OsSb3 [Im-3] was studied in anisotropic Eliashberg theory in PBEsol, with spin-orbit coupling, where its superconducting temperature by anisotropic Eliashberg theory, with spin-orbit coupling equals 7.5 K.

Within G0W0 from r²SCAN, with spin-orbit coupling where it matters, at 300 K, TlBa2TaO6 [Fm-3m] is found to have a density-of-states mass of the electrons by G0W0 of 0.68 mₑ.

Within r²SCAN, BaSn4 [Cmcm] is found to have a net moment of 0.00 μB/atom.

Within r²SCAN, HfO2 (hafnium oxide) [Pnma] is found to have a net moment of 0.00 μB/atom.

CsNbO2F2 [Pc] was studied in r²SCAN, where its net moment equals 0.00 μB/atom.

Within an optimally tuned hybrid (PBE-based, with a spin-orbit correction), ordered Sn0.5Ge0.5O2 [Cmmm] is found to have a calculated excess of the least direct gap over the band gap, by the optimally tuned hybrid of 0.00 eV.

The (01-12) surface of MgTi(BO3)2 [R-3] was studied in r²SCAN+U, where its surface energy equals 0.83 J/m2.

Fe4B6O13 [Cc] was studied in r²SCAN+U, where its bulk modulus equals 88 GPa.

MnFe2O5 [C2/c] was studied in r²SCAN+U, where its calculated band gap equals 1.35 eV.

Within r²SCAN+rVV10, MgGa2GeN4 [I-42m] is found to have a net moment of 0.00 μB/atom.

Within r²SCAN+rVV10, K2BaOs4O12 [R-3] is found to have a largest atomic moment of 1.15 μB, a magnetisation of 0.00 T and a lead of parallel spins over the best other order of -242 meV per magnetic atom.

Within Boltzmann equation in r²SCAN+U, spinel magnesium cobaltite (temperature: 300) is found to have a mean lattice thermal conductivity in r2SCAN+U at 300 K of 68.6 W/(m K), a lattice thermal conductivity in its worst direction at 300 K by the Boltzmann equation in r2SCAN+U of 68.57 W/(m K), a ratio of the best direction's lattice thermal conductivity to the worst's at 300 K by the Boltzmann equation in r2SCAN+U of 1.00, a mean width of the phonons, as a share of their frequency, at 300 K by the Boltzmann equation in r2SCAN+U of 0.40 % and a share of the lattice thermal conductivity that is tunnelling between modes at 300 K by the Boltzmann equation in r2SCAN+U of 2.00 %.

Within r²SCAN+U, rock-salt nickel oxide (temperature: 300) (remark: without scattering by spins) is found to have a lattice thermal conductivity in its best direction at 300 K by the Boltzmann equation in r2SCAN+U of 41.89 W/(m K), a mean lattice thermal conductivity with one isotope of each element at 300 K by the Boltzmann equation in r2SCAN+U of 43.57 W/(m K), a lattice thermal conductivity along a at 300 K by the Boltzmann equation in r2SCAN+U of 41.89 W/(m K), a lattice thermal conductivity along b at 300 K by the Boltzmann equation in r2SCAN+U of 41.89 W/(m K) and a lattice thermal conductivity along c at 300 K by the Boltzmann equation in r2SCAN+U of 41.89 W/(m K). When it is measured, the thermal conductivity is 30 W/(m K) (300 K) and the thermal conductivity is 45 W/(m K) (298 K).

Within r²SCAN, PdIn [Pm-3m] is found to have a width of the hyperbolic range of photon energy of 0.00 eV, a chroma C* of 1, a lightness L* of 72, a redness a* of 1, a yellowness b* of 0.0 and a least plasma energy over polarisations of 7.99 eV.

CdTe3 [Im-3m] was studied in r²SCAN+rVV10, where its density equals 6.92 g/cm³, its energy above competing phases equals 71 meV/atom, its cohesive energy equals 2.40 eV/atom and its states at Fermi level equals 0.34 per eV per atom.

The (001) surface of BaOs2Si2 [Pnma] was studied in r²SCAN, where its surface energy equals 1.03 J/m2.